First-principles data

1. wurtzite CdTe [P63mc]: GGA-PBEsol volume 34.4 Å³/atom; vs experiment: CdTe (F-43m): volume 34.01 Å³/atom (diffraction)
2. orthorhombic CdZn9 [Amm2], at a pressure of 2.5 GPa: GGA-PBEsol volume 14.3 Å³/atom
3. hexagonal YGa2 [P6/mmm]: MACE-MPA-0 (machine-learned potential) volume 21.2 Å³/atom; vs experiment: volume 21.05 Å³/atom (diffraction)
4. tetragonal ScInAl2N4 [I-4], -2% isotropic strain within the (001) plane: PET-OMAD-S (machine-learned potential) volume 12.3 Å³/atom
5. NbMoNi4Al2 [P4/mmm]: GGA-PBEsol volume 12.7 Å³/atom
6. trigonal Ru2NiGe2Si [P3m1]: MACE-MPA-0 (machine-learned potential) volume 13.2 Å³/atom
7. maricite NaMnPO4 [Pnma]: GGA-PBEsol (remark: not the ground state) volume 11.8 Å³/atom; vs experiment: volume 11.46 Å³/atom (diffraction)
8. marcasite RuP2, +3% [100] uniaxial strain: DFT-LDA volume 14.3 Å³/atom; vs experiment: unstrained RuP2 (Pnnm): volume 14.42 Å³/atom (diffraction)
9. ScSi2NbO8 [I-4m2]: r²SCAN volume 10.4 Å³/atom
10. tetragonal TlInSSe [P4/mmm], +2.4% isotropic strain within the (100) plane: PET-MAD-S 1.6 (machine-learned potential) volume 25.5 Å³/atom
11. TiV2 [Fd-3m], -1.5% uniaxial strain along [111]: PET-OMat-S (machine-learned potential) volume 15.0 Å³/atom
12. BaSrTi2O6 [I4mm]: GGA-PBE volume 12.9 Å³/atom
13. tetragonal InPS4 [I-4]: GGA-PBE volume 26.2 Å³/atom; vs experiment: volume 23.87 Å³/atom (diffraction)
14. trigonal Na2Mn2Ag3O6 [P-31m]: PBE+U volume 13.2 Å³/atom
15. rhombohedral Pb5S3Te2 [R-3m], -1.6% isotropic strain within the (0001) plane: GGA-PBE volume 29.7 Å³/atom
16. cubic perovskite LaScO3: GGA-PBE volume 13.5 Å³/atom; vs experiment: LaScO3 (Pnma): volume 13.31 Å³/atom (diffraction)
17. trigonal Hf3TiAl2C2 [P3m1], -0.75% isotropic strain within the (10-10) plane: r²SCAN volume 15.7 Å³/atom
18. tetragonal NiAl6 [I4/mmm]: MEAM (force field) volume 15.2 Å³/atom
19. MgZnSiO4 [I212121]: MACE-MPA-0 (machine-learned potential) volume 11.8 Å³/atom
20. Sc4YInN6 [Pm]: PET-OMAD-S (machine-learned potential) volume 11.9 Å³/atom
21. hexagonal BaPtGe [P-6m2]: GGA-PBEsol volume 25.7 Å³/atom; vs experiment: BaPtGe (P213): volume 25.59 Å³/atom (diffraction)
22. HfZrMo2N4 [C2]: PET-OMat-S (machine-learned potential) volume 10.9 Å³/atom
23. rhombohedral Hf2Y [R-3m]: PET-MAD-S 1.6 (machine-learned potential) volume 25.1 Å³/atom
24. tetragonal MgSr2TeO6 [P4/mmm], at a pressure of 4 GPa: GGA-PBEsol volume 12.5 Å³/atom